CsNiCl3-type cesium cadmium bromide by DFT (LDA) → calculated largest gap near EF 2.725 eV, calculated E_gap (HOMO-LUMO) 2.725 eV; vs lab value: optical gap 4.1 eV (experimental value quoted from earlier work)
CrGaO3 (R3c) by DFT (LDA) → calculated largest gap near EF 1.348 eV, calculated E_gap (HOMO-LUMO) 1.348 eV